Simulation summary

PBE+D3(BJ) predicts that a sheet of ordered Sb₂Se₁.₅Te₁.₅ in Cm (2L) (remark: doubtful) has an ionization potential of 4.6 eV.

PBEsol+U predicts that the (010) face of ordered Hf₀.₅Ti₀.₅O₂ in P2₁/m (thickness t = 5.8 Å) has an ionization potential of 7.6 eV.

r2SCAN+rVV10 gives a sheet of ordered HfSnS₁.₅Se₂.₅ in Cm (1L) an ionization potential of 6.4 eV.

r2SCAN+rVV10 predicts that a sheet of BiSbTe₃ (remark: doubtful) has an ionization potential of 4.5 eV.

rev-vdW-DF2 predicts that a sheet of ordered SnS₁.₅Se₀.₅ has an ionization potential of 6.6 eV.

GGA-PBEsol predicts that a (10-10) film of gallium monoarsenide (GaAs) (thickness ≈ 10 Å) has an ionization potential of 4.9 eV.

GGA-PBEsol predicts that the (11-20) surface of CdZnS2 in P3m1 (3.9 Å film) has an ionization potential of 6.3 eV.

r2SCAN+rVV10 gives a sheet of BiSbSeTe₂ in P2₁/m (2L) an ionization potential of 5.2 eV.

LDA gives the (100) face of KNa₂AsO₄ in I4̄2m (thickness t = 5.7 Å) an ionization potential of 5.9 eV.

HSE06@PBE gives a sheet of In3Se2S (remark: doubtful) an ionization potential of 6.5 eV.

Experiment gives TiO2 (P42/mnm) an ionisation energy of 7.57 eV (single crystal, (001) face, UPS work function plus XPS valence-band edge). WC predicts that the (100) surface of rutile TiO2 in P42/mnm (11.5 Å film) has an ionization potential of 7.6 eV.

GGA-PBE gives the (11-20) surface of SnGe3 in R3m (6.4 Å film, hydrogen-capped) an ionization potential of 4.7 eV.

As measured, AlAs (F-43m) has an ionisation energy of 6 eV. GGA-PBE gives the (10-10) surface of wurtzite AlAs in P63mc (3.5 Å film) an ionization potential of 5.6 eV.

r²SCAN predicts that the (001) face of B1 sodium bromide (thickness t = 12.1 Å) has an ionization potential of 6.7 eV.

GGA-PBE gives the (100) face of LiCuS₂ in Pnnm (thickness t = 5.8 Å) an ionization potential of 6.5 eV.

rev-vdW-DF2 gives a sheet of ordered Hf₀.₇₅Zr₀.₂₅S₂ in P2/m (2L) an ionization potential of 6.6 eV.

vdW-DF2 gives the (110) face of diamond (carbon) (8.8 Å thick hydrogen-passivated film) an ionization potential of 3.8 eV.

B3LYP gives the (11-20) surface of ScInAl2N4 in P3m1 (5.0 Å film) an ionization potential of 5.5 eV.

HSE06 gives the (112̄0) face of ordered Ga₀.₅In₀.₅As₀.₅Sb₀.₅ in P3m1 (thickness t = 6.6 Å) an ionization potential of 5.4 eV.

As measured, HgS (phase not stated) has an ionisation energy of 5.9 eV (photoelectric threshold). HSE06 predicts that the (110) face of beta-mercury(II) sulfide (thickness t = 4.2 Å) has an ionization potential of 6.1 eV.

GGA-PBE predicts that the (100) face of ordered Ge₀.₅Si₀.₅O₂ in Cmmm (thickness t = 12.1 Å) has an ionization potential of 8.0 eV.

LDA predicts that the (101̄0) face of Mg₆S₃Te₂Se in P31m (thickness t = 12.8 Å) has an ionization potential of 6.2 eV.

HSE06+D4 predicts that the (010) face of ordered AlP₀.₅As₀.₅ in Cm (thickness t = 7.9 Å) has an ionization potential of 6.1 eV.

LDA gives a sheet of Si₃H in P3̄m1 (1L) an ionization potential of 4.7 eV.